LDA gives sodium carbide (space group Immm) a V/N of 16.5 A^3/atom. As measured, it has a volume of 18.05 Å³/atom (diffraction).
r²SCAN predicts that ordered Rb1.5KLi0.5Bi (space group R-3m) (remark: doubtful) has a hole effective mass (harmonic mean over directions) of 1.131 m0.